Simulation summary

According to hybrid DFT (HSE06), lead metaniobate (space group Pbcn) (temperature: 300) has a HSE06 κph(300 K) along the crystallographic c axis from the Peierls–Boltzmann equation of 2.26 W/m·K.
According to hybrid DFT (HSE06), Mg₁₃Se₇S₆ (space group R-3) (temperature: 300) has a HSE06 κph(300 K) along the crystallographic c axis from the Peierls–Boltzmann equation of 2.90 W/m·K.
At the hybrid DFT (HSE06) level, ZnBe2Te3 (space group Imm2) (temperature: 300) shows a HSE06 κph(300 K) along the crystallographic c axis from the Peierls–Boltzmann equation of 20.45 W/m·K.
According to hybrid DFT (HSE06), ZnGa₂GeN₄ (space group Pmn2₁) (temperature: 300) has a HSE06 κph(300 K) along the crystallographic c axis from the Peierls–Boltzmann equation of 96.50 W/m·K.
At the hybrid DFT (HSE06) level, ZnGeTeO₆ (space group P312) (temperature: 300) shows a HSE06 κph(300 K) along the crystallographic c axis from the Peierls–Boltzmann equation of 4.50 W/m·K.
At the hybrid DFT (HSE06) level, the gallium aluminum oxide GaAlO₃ (space group R3c) (temperature: 300) shows a HSE06 κph(300 K) along the crystallographic c axis from the Peierls–Boltzmann equation of 18.71 W/m·K.
At the hybrid DFT (HSE06) level, zircon (ZrSiO₄) (temperature: 300) shows a HSE06 κph(300 K) along the crystallographic c axis from the Peierls–Boltzmann equation of 23.76 W/m·K. As measured, it has a thermal conductivity of 4.05 W/(m K) (zircon, single crystal, along c, 311 K, natural mineral, high vacuum apparatus).
At the hybrid DFT (HSE06) level, zinc antimonate (space group P4₂/mnm) (temperature: 300) shows a HSE06 κph(300 K) along the crystallographic c axis from the Peierls–Boltzmann equation of 20.06 W/m·K.
According to hybrid DFT (HSE06), the zinc beryllium telluride ZnBe₃Te₄ (space group P-43m) (temperature: 300) has a HSE06 κph(300 K) along the crystallographic c axis from the Peierls–Boltzmann equation of 25.66 W/m·K.
At the hybrid DFT (HSE06) level, ZnAl₂SiN₄ (space group I-42m) (temperature: 300) shows a HSE06 κph(300 K) along the crystallographic c axis from the Peierls–Boltzmann equation of 72.08 W/m·K.
At the hybrid DFT (HSE06) level, Be₂PN₃ (space group Cmc2₁) (temperature: 300, grain: 20) shows a HSE06 κph(300 K) along the crystallographic c axis from the Peierls–Boltzmann equation of 149.49 W/m·K.
According to hybrid DFT (HSE06), Ge₂ON₂ (space group Cmc2₁) (temperature: 300) has a HSE06 κph(300 K) along the crystallographic c axis from the Peierls–Boltzmann equation of 50.65 W/m·K and an increase in lattice thermal conductivity on isotopic purification at room temperature (HSE06) of 5.0 %.
At the hybrid DFT (HSE06) level, calcite-type gallium borate (temperature: 300) shows a HSE06 κph(300 K) along the crystallographic c axis from the Peierls–Boltzmann equation of 15.81 W/m·K.
According to HSE06+D3, zinc-blende aluminum phosphide (temperature: 300) has a HSE06 κph(300 K) along the crystallographic c axis from the Peierls–Boltzmann equation of 111.49 W/m·K. Experimentally, it has a thermal conductivity of 92 W/(m K) (cubic).
According to hybrid DFT (HSE06), ordered Cs₀.₅Rb₀.₅Bi (space group P2₁/c) (temperature: 300) has a HSE06 κph(300 K) along the crystallographic c axis from the Peierls–Boltzmann equation of 0.22 W/m·K.
At the hybrid DFT (HSE06) level, Ca₂Ga₂TeO₈ (space group C2/m) (temperature: 300) shows a HSE06 κph(300 K) along the crystallographic c axis from the Peierls–Boltzmann equation of 4.80 W/m·K.
According to hybrid DFT (HSE06), the lithium aluminum tin oxide LiAlSn₃O₈ (space group P6₃mc) (temperature: 300) has a HSE06 κph(300 K) along the crystallographic c axis from the Peierls–Boltzmann equation of 11.42 W/m·K and an increase in lattice thermal conductivity on isotopic purification at room temperature (HSE06) of 2.4 %.
According to hybrid DFT (HSE06), β-B2O3 (space group Cmc21) (temperature: 300) has a HSE06 κph(300 K) along the crystallographic c axis from the Peierls–Boltzmann equation of 125.50 W/m·K. In the lab, B2O3 (amorphous) shows a thermal conductivity of 0.58 W/(m K) (300 K).
At the hybrid DFT (HSE06) level, BaSrPbSi3O9 (space group P-1) (temperature: 300) shows a HSE06 κph(300 K) along the crystallographic c axis from the Peierls–Boltzmann equation of 1.76 W/m·K.
At the hybrid DFT (HSE06) level, Mg₂Sn(CN₂)N₂ (space group P-3m1) (temperature: 300) shows a HSE06 κph(300 K) along the crystallographic c axis from the Peierls–Boltzmann equation of 8.22 W/m·K.
At the hybrid DFT (HSE06) level, Mg3CdSe4 (space group P-43m) (temperature: 300) shows a HSE06 κph(300 K) along the crystallographic c axis from the Peierls–Boltzmann equation of 9.60 W/m·K.
At the hybrid DFT (HSE06) level, the rhenium aluminum silicide ReAl₂Si (space group P4₂/mnm) (temperature: 300) shows a HSE06 κph(300 K) along the crystallographic c axis from the Peierls–Boltzmann equation of 12.32 W/m·K and an increase in lattice thermal conductivity on isotopic purification at room temperature (HSE06) of 0.8 %.
At the hybrid DFT (HSE06) level, beryllium silicate (space group I-42d) (temperature: 300) shows a HSE06 κph(300 K) along the crystallographic c axis from the Peierls–Boltzmann equation of 83.60 W/m·K.
According to hybrid DFT (HSE06), NbSbO₅ (space group Cc) (temperature: 300) has a HSE06 κph(300 K) along the crystallographic c axis from the Peierls–Boltzmann equation of 17.31 W/m·K.
According to hybrid DFT (HSE06), magnesium germanium nitride (space group Pmc2₁) (temperature: 300) has a HSE06 κph(300 K) along the crystallographic c axis from the Peierls–Boltzmann equation of 80.62 W/m·K.
According to hybrid DFT (HSE06), Co4Al2O9 (space group P-3c1) (temperature: 300) has a HSE06 κph(300 K) along the crystallographic c axis from the Peierls–Boltzmann equation of 55.63 W/m·K.
According to hybrid DFT (HSE06), GaHf₂SbO₈ (space group Immm) (temperature: 300) has a HSE06 κph(300 K) along the crystallographic c axis from the Peierls–Boltzmann equation of 19.59 W/m·K.
At the hybrid DFT (HSE06) level, Ca2PtO4 (space group Pbam) (temperature: 300) shows a HSE06 κph(300 K) along the crystallographic c axis from the Peierls–Boltzmann equation of 29.55 W/m·K.
According to hybrid DFT (HSE06), w-boron nitride (space group P6₃mc) (temperature: 300) has a HSE06 κph(300 K) along the crystallographic c axis from the Peierls–Boltzmann equation of 726.50 W/m·K and an increase in lattice thermal conductivity on isotopic purification at room temperature (HSE06) of 91.0 %. As measured, BN (P63/mmc) has a thermal conductivity of 3.3 W/(m K) (along c, 295 K, thermoreflectance).
According to hybrid DFT (HSE06), MgGa₂SiN₄ (space group Pmn2₁) (temperature: 300) has a HSE06 κph(300 K) along the crystallographic c axis from the Peierls–Boltzmann equation of 76.83 W/m·K.
At the hybrid DFT (HSE06) level, CsSrAsO₃ (space group P2₁3) (temperature: 300) shows a HSE06 κph(300 K) along the crystallographic c axis from the Peierls–Boltzmann equation of 0.63 W/m·K.
At the hybrid DFT (HSE06) level, MgBeSiO₄ (space group Pnma) (temperature: 300) shows a HSE06 κph(300 K) along the crystallographic c axis from the Peierls–Boltzmann equation of 27.09 W/m·K.